Formula & Symmetry & Case & Theory & Result & measured \\
\hline
CuC5O2N2H3Br & #26 & - & r2SCAN+rVV10 & density ρ 2.65 g/cm3; energy above the convex hull of competing phases 249 meV atom⁻¹; crystal binding energy relative to isolated atoms 5.00 eV per atom; Fermi-level density of states 0.12 per eV per atom & - \\
Na2YScS4 & R-3m & (01-15) surface & r2SCAN & surface energy per unit area 0.6 J/m² & - \\
RuTe2 & #162 & - & r2SCAN & bulk modulus B0 107 GPa & - \\
Li2MgCrRe2B6P12 & #8 & - & r2SCAN & E_form -0.5 eV per atom & - \\
ZnGaGeN3 & P21 & - & r2SCAN & calculated bandgap energy 2.0 eV & ZnGaGeN3 (alloy, P63mc): band gap = 3.03 eV (diffuse reflectance) \\
BaAg2Se2 & Pnma & (010) surface & r2SCAN+rVV10 & surface energy per unit area 0.6 J/m² & - \\
GaPSe2S2 & #5 & - & r2SCAN+rVV10 & mean atomic volume 24 A^3/atom & - \\
tetragonal PtS & - & temperature: 300 & Boltzmann equation in PET-MAD, on a structure that the potential relaxed and DFT didn't & κC/(κP + κC) at room temperature (phonon BTE, ML potential) 0.21 %; 4-phonon scattering normalised by total scattering for heat-transporting modes at room temperature (phonon Boltzmann equation, MLFF) 11.0 %; MFP below which phonons contribute 50% of κ_lat at room temperature (ML potential, BTE) 152.9 nm; κph(300 K) along a from Boltzmann transport with a machine-learned force field 62.40 W/(m K); MLIP-BTE κl ∥ b at room temperature 62.40 W/(m K); MLIP-based BTE lattice thermal conductivity along c at room temperature 54.38 W/(m K) & - \\
AcPb3 & Cmcm & - & r2SCAN & net spin moment 0.0 Bohr magnetons per atom & - \\
SrTiPd2Sb2 & #122 & - & r2SCAN & net spin moment 0.0 Bohr magnetons per atom & - \\
SiO2 & #71 & - & HSE06, on the structure from r2SCAN & HSE06 electronic dielectric constant 1.70 & SiO2 (phase not stated): electronic permittivity = 2.37 \\
Be3PdTe4 & #115 & - & r2SCAN+rVV10 & E_form -0.4 eV per atom & - \\
InS & Pnma & - & HSE06 & calculated smallest direct band-gap energy Eg,dir 2.42 eV & InS (orthorhombic, Pnnm): smallest direct gap = 2.58 eV (single crystal, 10 K, optical absorption) \\
gamma-Zn3(PO4)2 & - & - & r2SCAN & mean atomic volume 12 A^3/atom & Zn3(PO4)2 (C2/c): volume = 12.80 Å³/atom (diffraction) \\
cubic perovskite BaSiO3 & Pm-3m & - & r2SCAN & shear modulus 138 GPa; elastic modulus 338 GPa & - \\
Sr2CeO4(111) surface & #55 & - & r2SCAN & VBM depth below vacuum 4.2 eV & - \\
RbPd2P2 & #15 & - & r2SCAN & current spin polarisation (positive for majority spin) 0.00 %; smallest unscreened plasma frequency for any polarisation direction 0.24 eV; ωp (maximum over directions) 4.60 eV; resistivity–mean free path product 28.5 10⁻¹⁶ Ω m²; ρλ along the best axis 15.5 10⁻¹⁶ Ω m²; root-mean-square Fermi speed ⟨v_F²⟩^(1/2) 5.95 10⁵ m/s & - \\
Th2NiB10 & #55 & - & r2SCAN & maximum phonon frequency ω_max at the Gamma point (no NAC) 1179 cm⁻¹; minimum optical vibrational frequency 85 cm⁻¹; root mean square phonon frequency ω_rms 603 cm⁻¹ & - \\
Pb4MgSe5 & #12 & - & r2SCAN+rVV10 & E_form -0.8 eV per atom & - \\
LiVO3(110) surface & #60 & - & r2SCAN & VBM depth below vacuum 8.6 eV & - \\
InGaSe3S2 & #9 & - & r2SCAN+rVV10 & E_form -0.5 eV per atom & - \\
In3GaS4 & Pm & temperature: 300 & r2SCAN+rVV10 & lattice thermal conductivity along [001] at room temperature obtained by solving the BTE with r2SCAN force constants 5.75 W/(m K) & - \\
SrAlSn & #156 & - & r2SCAN & mean atomic volume 29 A^3/atom & - \\
LiBO2 & #57 & - & r2SCAN & E_form -2.5 eV per atom & LiBO2 (P21/c): formation enthalpy = -1032.2 kJ/mol (298.15 K) \\
Ac2S3(01-12) surface & #167 & - & r2SCAN & surface energy per unit area 0.5 J/m² & - \\
GaAsO4 & I41md & - & r2SCAN & bulk modulus B0 216 GPa & - \\
Zn5Se3Cl4 & C2/m & - & HSE06 & calculated smallest direct band-gap energy Eg,dir 3.31 eV; density ρ 3.70 g/cm3; energy above the convex hull of competing phases 18 meV atom⁻¹ & - \\
LiBa2GaP2H2 & P-4m2 & - & Meep, on r2SCAN with the gap of HSE06 & WGP extinction ratio at 248 nm 36.6 dB; 248 nm transmittance as a wire-grid polarizer 43 % & - \\
SrOs2Be2 & #139 & - & SCAN & E_form 0.1 eV per atom & - \\
Dy6ReO12 & #14 & - & PBEsol & E_form -3.2 eV per atom & - \\
Ru2Ir & Cmcm & wavelength: 633, thickness: 10 & PBEsol & yellowness (b*) 0.0; C*ab 1; solar absorptivity of a planar surface 23 %; visible light transmittance of a film 10 nm thick 7 %; energy width of the hyperbolic regime 0.00 eV; difference in %R between polarizations (λ = 633 nm) 7 points & - \\
YGeTaO6 & #149 & temperature: 300 & Boltzmann equation in r2SCAN & average κL (r2SCAN, 300 K) 7.3 W/(m K); lowest directional κL at room temperature (r2SCAN, phonon BTE) 5.87 W/(m K); ratio of largest to smallest principal lattice thermal conductivity at room temperature from the phonon Boltzmann equation at the r²SCAN level 1.36; mean phonon Γ/ω at room temperature (r2SCAN BTE) 2.00 %; Wigner coherence term as a fraction of the total lattice thermal conductivity at room temperature (r2SCAN, Boltzmann transport) 3.70 % & - \\